Simulation summary

Sr4Au6GaSi (Fmm2) by HSE12s+SOC → volume 25 Å³/atom
LaIr2SiAs (I4mm) by r²SCAN → phonon-limited basal-plane resistivity at 300 K 52.23 micro-ohm cm, 300 K lattice-scattering resistivity along c 21.25 micro-ohm cm, electron-phonon coupling strength λ 0.431, electron mean free path λ (300 K) 6.327 nm
cotunnite HfO2 (Pnma) by PBEsol → volume 10 Å³/atom [experimental value: HfO2 (P21/c): volume = 11.53 Å³/atom (diffraction)]
SrGa2Se2Te2 (Cccm) by r2SCAN+SOC → calculated energy gap 1.3 eV
Mg5In (P-62m) by revTPSS → DOS near E_F (about ±0.2 eV) 0.470 states/eV per atom
Ru2PtNi (Cmmm), +0.8% (100) biaxial strain by PBEsol → bulk resistivity at room temperature 14 micro-ohm cm
CsZnTlF4 (I4mm) by PBEsol → frequency of the lowest Γ-point optical mode (negative values denote imaginary frequencies) 32.55 cm⁻¹
Y3RhZn2 (P4/mmm) by HSE06 → formation energy per atom -0.6 eV atom⁻¹
YGaCO (R-3m) by PBEsol → bulk modulus B_0 157 GPa
Al3InS4Se2 (Cm) by TASK (remark: doubtful) → hole effective mass m_h* harmonically averaged over directions 2.646 m₀
HfZrCN (P-6m2) by PET-MAD-S 1.6 (machine-learned potential) → elastic constant C44 105.4 GPa, Poisson's ratio (Voigt–Reuss–Hill average) 0.239, polycrystalline longitudinal sound velocity 6.349 km/s, transverse sound velocity v_t of the polycrystalline aggregate 3.720 km/s, Debye temperature from elastic wave velocities 532.0 K
Li2CuSbS4 (I-4) by r²SCAN → electron effective mass 0.40 m₀
ScAlN2 (Pmmn) by r²SCAN → maximum distance from N to its first-shell neighbors 2.241 Å
β-MoSi2 (P6222), +2.4% biaxial strain in the (10-10) plane, other dimensions held by HSE06 → calculated min. direct gap 1.101 eV, energy difference ΔE with respect to the unstrained lattice 26.59 meV/atom, average in-plane normal stress (+ tensile, − compressive) 12.71 GPa
CaMnF6 (R-3), +0.5% (0001) biaxial strain by PBEsol+DMFT → largest persistent d-electron local moment in the paramagnet 2.942 μB, max. d-shell μ_inst 3.092 μB
CdTl4Sb4Te (R3m), same cell size and shape as CdTl4Sb4Se by r²SCAN → calculated energy gap 0.0 eV
PbSnS2 (Pmmn), same cell size and shape as PbSnSe2 by r²SCAN → calculated min. direct gap 0.600 eV
Cs2AgPBr6 (Fm-3m) by AM05 → calculated energy gap 0.4 eV
MgZnGeSiP4 (I-4) by r²SCAN → calculated energy gap 1.6 eV
Pb3Sc4O9 (R-3) by PBEsol → volume 14 Å³/atom
CsTlCu2Cl4 (I222) by PET-OMAD-S (machine-learned potential) → formation energy per atom -1.0 eV atom⁻¹
Pb2SnSTe2 (P3m1), at 1.5 gigapascals by LDA → frequency of the lowest Γ-point optical mode (negative values denote imaginary frequencies) 29.95 cm⁻¹
SrBiPO6 (P312) by r2SCAN+D3(BJ) → hole effective mass m_h* harmonically averaged over directions 4.359 m₀
Sc2SeP (R3m) by r²SCAN → volume 20 Å³/atom
InSbS4 (P2/m), -1.5% uniaxial strain along [010] by MACE-MPA-0+D3(BJ) (machine-learned potential) (remark: doubtful: it relaxed to a cell whose proportions differ from the given one's by over 8%; without LO-TO splitting) → ω_max(Γ) 309 cm⁻¹
Mg2SnZn2Te5 (Imm2) by LDA → electron effective mass 0.61 m₀
Ca2O2BrCl2 (C2/m) by r2SCAN+rVV10 → volume 21 Å³/atom
Na2TlNbO4 (I-42m), -3% (001) biaxial strain by r²SCAN → energy difference ΔE with respect to the unstrained lattice 5.601 meV/atom, average in-plane normal stress (+ tensile, − compressive) -1.601 GPa
NbRh2Zn (P4/mmm) by PBEsol → bulk modulus B_0 216 GPa
NaLuAs2O7 (C2) by WC → electron effective mass 0.46 m₀
AlN, -2% [0001] uniaxial strain by HSE06 → calculated min. direct gap 5.596 eV [experimental value: unstrained AlN (2H, P63mc): band gap = 6.2 eV (direct)]
Ca2Pt2Ga (Immm), same cell size and shape as Ca2Pt2Sn by r²SCAN → DOS near E_F (about ±0.2 eV) 0.442 states/eV per atom, directionally averaged bare plasma frequency 4.718 eV, ρ × λ (directional average) 15.28 10⁻¹⁶ Ω m²